Computed values

According to DFT-PBE, ScPb2SbO6 (space group P4/mmm, No. 123) has a c13 of 86.41 GPa, a c33 of 255.5 GPa, a c44 of 76.23 GPa, a νH of 0.267, a longitudinal sound speed in the polycrystalline material of 5.473 km/s and a polycrystalline transverse sound velocity of 3.086 km/s.
At the DFT-PBEsol level, Ta2O5 (space group Cmmm) (+0.8% biaxial strain in the (001) plane) (remark: without LO-TO splitting) shows a maximum zone-center phonon frequency (no LO-TO splitting) of 814 1/cm.
At the DFT-r2SCAN level, C40 TaSi2 shows a heat of formation of -0.46 eV atom⁻¹. In the lab, it shows a formation enthalpy of -28 kcal/mol (C40).
According to DFT (LDA), ZnSn2GeO4 (space group Cm) (+2.4% biaxial strain in the (100) plane, other dimensions held) has a calculated bandgap of 1.19 eV.
According to PET-MAD-S 1.6 (machine-learned potential), Li2CdSnS4 (space group Pmn2_1, No. 31) (+1.2% (001) biaxial strain) has a ΔE vs. the undeformed cell of 1.629 meV/atom and a mean biaxial stress (tension positive) of 0.933 GPa.
At the DFT-PBE level, ZnSnO3 (space group R3c) (+1.5% uniaxial strain along [0001]) shows a ΔE vs. the undeformed cell of 1.354 meV/atom and a longitudinal stress in uniaxial tension (+) or compression (−) of 2.688 GPa.
At the PET-OMAD-S (machine-learned potential) level, BiSb (space group R3m) shows a heat of formation of -0.01 eV atom⁻¹.
According to DFT (LDA), LaYAl2O6 (space group R32, No. 155) (+2.4% uniaxial strain parallel to [11-20]) (remark: doubtful: the cells may differ in a second way, such as a distortion that only some of them made, so their differences needn't come from the stated change) has a calculated direct band gap of 4.164 eV.
At the DFT-PBE level, wurtzite AlAs (space group P63mc) shows a V/N of 23.6 Å^3/atom. In experiments on AlAs (F-43m), the volume is 22.67 Å³/atom (diffraction).
According to MACE-MPA-0 (machine-learned potential), Cu2AlGaO4 (space group P-3m1, No. 164) (remark: without LO-TO splitting) has a maximum zone-center phonon frequency (no LO-TO splitting) of 724 1/cm.
According to LAK, NiCu2 (space group I4/mmm, No. 139) has an average vF of 5.346 10⁵ m/s.
According to DFT-PBEsol, Ge4S5Te3 (space group Cm, No. 8) (in the unit cell of Sn4S5Te3) has a mean density of states in a window of roughly ±0.4 eV centred on EF of 0.323 states/eV per atom.
At the DFT-r2SCAN level, an atomically thin sheet of GeNBr (in the unit cell of TiNBr) shows an electron affinity of 5.24 eV.
According to DFT-PBEsol, NaLaAg2Zn2 (space group Cm, No. 8) (-1.6% uniaxial strain parallel to [010]) has a calculated bandgap of 0.00 eV.
According to DFT-PBE, Co3PdPt2 (space group P3m1, No. 156) has a mean density of states in a window of roughly ±0.2 eV centred on EF of 1.015 states/eV per atom, a spin polarization near the Fermi level of -62.86 % and a maximum local spin moment of 1.971 Bohr magnetons.
According to DFT-PBE, YbSi (space group Cmcm) (+3% biaxial strain in the (100) plane, other dimensions held) has a mean biaxial stress (tension positive) of 3.542 GPa.
At the PET-MAD-S 1.6 (machine-learned potential) level, rock salt SnSe shows a modulus of rigidity (Hill average) of 25.99 GPa, a VRH Young's modulus of 66.53 GPa, a c11 of 118.0 GPa, a c12 of 16.65 GPa, a c44 of 16.04 GPa and a νH of 0.280. When SnSe (Pnma) is measured, the shear modulus is 9.7 GPa (ultrasonic pulse echo). When SnSe (α, Pnma) is measured, the Young's modulus is 39 GPa and the Poisson's ratio is 0.22.
According to EAM (force field), L10 NiFe (space group P4/mmm, No. 123) (at 10 GPa) (remark: without LO-TO splitting) has a maximum zone-center phonon frequency (no LO-TO splitting) of 560 1/cm.
According to DFT-PBE, Cu2ScAlO4 (space group P-3m1, No. 164) has a B0 of 146 GPa.
According to DFT (LDA), Pb2ZrTiO6 (space group Fm-3m) has a V/N of 12.7 Å^3/atom.
At the DFT-PBEsol level, FeAsS (space group P21/c) (+2% biaxial strain in the (100) plane) shows a mean biaxial stress (tension positive) of 7.855 GPa.
According to DFT-PBE, L12 Pt3In has a lowest Γ-point phonon frequency excluding acoustic modes (imaginary reported as negative) of 94.04 1/cm.
According to DFT-r2SCAN, Mg2CdZnS4 (space group P3m1, No. 156) (remark: doubtful: it includes the strain energy of another functional's geometry) has a heat of formation of -1.25 eV atom⁻¹.
According to PET-MAD-S 1.6 (machine-learned potential), ScCuS2 (space group P3m1, No. 156) (at 6 GPa) has a V/N of 17.1 Å^3/atom. Measurements on ScCuS2 (P3m1) at ambient pressure find a volume of 18.40 Å³/atom (diffraction).